Nb₃Cr₈Zn (P3m1) was studied in PET-OMat-S (machine-learned potential), where its shear modulus (Hill average) equals 67.02 GPa, its Young's modulus (Hill average) equals 180.7 GPa, its elastic constant C11 equals 299.6 GPa, its elastic constant C12 equals 148.2 GPa, its elastic constant C13 equals 149.2 GPa and its elastic constant C33 equals 296.7 GPa.
Within SevenNet-l3i5 (machine-learned potential), Mg₃Y₂CuAu (C2) (ordered C2 structure) is found to have a shear modulus (Hill average) of 15.57 GPa, a Young's modulus (Hill average) of 41.91 GPa, a highest zone-centre vibration of the computed cell of 232.1 cm⁻¹, an energy relative to the Amm2 order of 2.964 meV/atom, a Poisson's ratio (Hill average) of 0.345 and a longitudinal speed of sound in a polycrystal of 3.582 km/s.
ZrNbAg₁₂Sb₂ (I4/mmm) was studied in PET-OMat-S (machine-learned potential), where its shear modulus (Hill average) equals 18.28 GPa, its Young's modulus (Hill average) equals 51.09 GPa, its elastic constant C11 equals 97.02 GPa, its elastic constant C12 equals 68.95 GPa, its elastic constant C13 equals 81.55 GPa and its elastic constant C33 equals 96.45 GPa.
Within MACE-MPA-0 (machine-learned potential), Ba4Au2BiP (Pmmm) is found to have a shear modulus (Hill average) of 13.29 GPa, a Young's modulus (Hill average) of 34.09 GPa, an elastic constant C11 of 43.82 GPa, an elastic constant C12 of 20.70 GPa, an elastic constant C13 of 13.65 GPa and an elastic constant C33 of 51.73 GPa.
ScTi₃Bi₂P₂ (P3m1) was studied in PET-MAD-S 1.6 (machine-learned potential), where its shear modulus (Hill average) equals 58.95 GPa, its Young's modulus (Hill average) equals 146.7 GPa, its elastic constant C11 equals 159.7 GPa, its elastic constant C12 equals 54.80 GPa, its elastic constant C13 equals 70.26 GPa and its elastic constant C33 equals 152.6 GPa.
Within MACE-MPA-0 (machine-learned potential), Ta₂RuAl₃ (P6₃/mmc) is found to have a shear modulus (Hill average) of 82.95 GPa, a Young's modulus (Hill average) of 216.0 GPa, an elastic constant C11 of 278.8 GPa, an elastic constant C12 of 132.6 GPa, an elastic constant C13 of 129.8 GPa and an elastic constant C33 of 293.3 GPa.
MgSbTe₂I (C2/m) was studied in r2SCAN, where its shear modulus (Hill average) equals 14.89 GPa, its Young's modulus (Hill average) equals 36.62 GPa, its Poisson's ratio (Hill average) equals 0.230, its longitudinal speed of sound in a polycrystal equals 2.849 km/s and its transverse speed of sound in a polycrystal equals 1.688 km/s.
Within PET-OMAD-S (machine-learned potential), KNaZnCdBiSb (P3m1) is found to have a shear modulus (Hill average) of 12.63 GPa, a Young's modulus (Hill average) of 32.03 GPa, an elastic constant C11 of 59.85 GPa, an elastic constant C12 of 22.01 GPa, an elastic constant C13 of 15.97 GPa and an elastic constant C33 of 18.94 GPa.
Within PET-MAD-S 1.6 (machine-learned potential), CuGaBr₄ (I4̄) is found to have a shear modulus (Hill average) of 7.56 GPa, a Young's modulus (Hill average) of 18.59 GPa, an elastic constant C11 of 16.93 GPa, an elastic constant C12 of 4.31 GPa, an elastic constant C13 of 11.31 GPa and an elastic constant C33 of 23.08 GPa.
Within PET-OMat-S (machine-learned potential), Rb₄CuAgP₂ (Cm) is found to have a shear modulus (Hill average) of 7.72 GPa, a Young's modulus (Hill average) of 20.30 GPa, a highest zone-centre vibration of the computed cell of 313.4 cm⁻¹, an energy relative to the C2/m order with 100% unlike pairs of 1.287 meV/atom, a Poisson's ratio (Hill average) of 0.315 and a longitudinal speed of sound in a polycrystal of 2.744 km/s.
MgVO₃ (Cmcm) was studied in SevenNet-0 (machine-learned potential), where its shear modulus (Hill average) equals 24.90 GPa, its Young's modulus (Hill average) equals 69.01 GPa, its Poisson's ratio (Hill average) equals 0.385, its longitudinal speed of sound in a polycrystal equals 6.883 km/s, its transverse speed of sound in a polycrystal equals 2.972 km/s and its elastic Debye temperature equals 409.8 K.
Ni₂PbGa₂ (P6₃/mmc) was studied in PBEsol (remark: doubtful), where its shear modulus (Hill average) equals 39.64 GPa, its Young's modulus (Hill average) equals 106.1 GPa, its Poisson's ratio (Hill average) equals 0.338, its longitudinal speed of sound in a polycrystal equals 4.144 km/s, its transverse speed of sound in a polycrystal equals 2.049 km/s and its elastic Debye temperature equals 270.0 K.
Within PET-OMat-S (machine-learned potential), TiTaNb₂W₄ (C2/m) is found to have a shear modulus (Hill average) of 53.52 GPa, a Young's modulus (Hill average) of 148.5 GPa, a Poisson's ratio (Hill average) of 0.387, a longitudinal speed of sound in a polycrystal of 4.530 km/s, a transverse speed of sound in a polycrystal of 1.944 km/s and an elastic Debye temperature of 255.1 K.
Within PET-OMat-S (machine-learned potential), Cu₂ZnVS₄ (I4̄2m) is found to have a shear modulus (Hill average) of 23.12 GPa, a Young's modulus (Hill average) of 63.05 GPa, a Poisson's ratio (Hill average) of 0.364, a longitudinal speed of sound in a polycrystal of 5.127 km/s, a transverse speed of sound in a polycrystal of 2.373 km/s and an elastic Debye temperature of 299.3 K.
LiTaO3 (Pm-3m) was studied in LDA, where its shear modulus (Hill average) equals 111.0 GPa, its Young's modulus (Hill average) equals 285.2 GPa, its elastic constant C11 equals 509.1 GPa, its elastic constant C12 equals 75.87 GPa and its elastic constant C44 equals 68.52 GPa. When LiTaO3 (R3c) is measured, the Young's modulus is 200 GPa (approximate value). When LiTaO3 (trigonal, R3c) is measured, the shear modulus is 92.02 GPa (298 K, Hill average of measured adiabatic single-crystal elastic constants).
Within PET-OMat-S (machine-learned potential), L12 Ni₃Fe (Pm3̄m) is found to have a shear modulus (Hill average) of 95.16 GPa, a Young's modulus (Hill average) of 238.5 GPa, an elastic constant C11 of 237.9 GPa, an elastic constant C12 of 122.8 GPa, an elastic constant C44 of 133.3 GPa and a Poisson's ratio (Hill average) of 0.253. When Ni3Fe (Pm-3m) is measured, the C11 is 250.8 GPa (rectangular parallelepiped resonance), the C12 is 153.8 GPa (rectangular parallelepiped resonance) and the C44 is 123 GPa (rectangular parallelepiped resonance).